Computed values

We ran MACE-MPA-0 (machine-learned potential) on SrHfO3 (space group Cmcm) (remark: without LO-TO splitting) and found that its highest-frequency Γ mode without LO–TO splitting is 718 cm^-1.

We ran r²SCAN on Mg2Hg4Se3S3 (space group P1) (remark: without LO-TO splitting) and found that its highest-frequency Γ mode without LO–TO splitting is 351 cm^-1.

We ran HISS+SOC on SrCs₂F₄ (space group #139) ((001) in-plane biaxial strain of -1%) (remark: without LO-TO splitting) and found that its highest-frequency Γ mode without LO–TO splitting is 388 cm^-1.

We ran r²SCAN on AgYSe₂ (space group #12) ((010) in-plane biaxial strain of +1%) (remark: without LO-TO splitting) and found that its highest-frequency Γ mode without LO–TO splitting is 201 cm^-1.

We ran GGA-PBEsol on Cd₃Mg₂S₄Se (space group #44) (at the lattice parameters of Mg₂Zn₃S₄Se) (remark: without LO-TO splitting) and found that its highest-frequency Γ mode without LO–TO splitting is 441 cm^-1.

We ran GGA-PBEsol on Y2HfP3 (space group P-3m1) (remark: without LO-TO splitting) and found that its highest-frequency Γ mode without LO–TO splitting is 341 cm^-1.

When TiMo₂Se₆ (space group #12) is calculated with r²SCAN+rVV10 (remark: without LO-TO splitting), the highest-frequency Γ mode without LO–TO splitting is 333 cm^-1.

We ran GGA-PBEsol on TlNaSeTe (space group #24) (at the lattice parameters of NaInSeTe) (remark: without LO-TO splitting) and found that its highest-frequency Γ mode without LO–TO splitting is 205 cm^-1.

We ran PET-OMat-S (machine-learned potential) on Al₄AgMg (space group #12) ((001) in-plane biaxial strain of +0.8%) (remark: without LO-TO splitting) and found that its highest-frequency Γ mode without LO–TO splitting is 302 cm^-1.

When Zn₃Mg₃S₄Se₂ (space group #156) is calculated with GGA-PBEsol (remark: without LO-TO splitting), the highest-frequency Γ mode without LO–TO splitting is 396 cm^-1.

We ran r²SCAN on Au₃Sr₂Ge (space group #166) ((0001) in-plane biaxial strain of -0.75%) (remark: without LO-TO splitting) and found that its highest-frequency Γ mode without LO–TO splitting is 152 cm^-1.

We ran GGA-PBEsol on Cd6MgS7 (space group R3m) (remark: without LO-TO splitting) and found that its highest-frequency Γ mode without LO–TO splitting is 369 cm^-1.

We ran GGA-PBEsol on Ti2N (space group P-3m1) (remark: without LO-TO splitting) and found that its highest-frequency Γ mode without LO–TO splitting is 593 cm^-1.

We ran GGA-PBEsol on hafnium oxide (space group #137) (applied [001]–[110] shear of +3.6%) (remark: without LO-TO splitting) and found that its highest-frequency Γ mode without LO–TO splitting is 666 cm^-1. In experiments on unstrained HfO2 (P21/c), the highest zone-centre phonon is 773 cm⁻¹ (Raman scattering).

We ran r²SCAN on WMoNaCs₃O₈ (space group #156) ((0001) in-plane biaxial strain of +0.5%) (remark: without LO-TO splitting) and found that its highest-frequency Γ mode without LO–TO splitting is 939 cm^-1.

We ran PET-OMat-S (machine-learned potential) on Zn₂MnBa₂P₂O₂ (space group #139) (remark: without LO-TO splitting) and found that its highest-frequency Γ mode without LO–TO splitting is 445 cm^-1.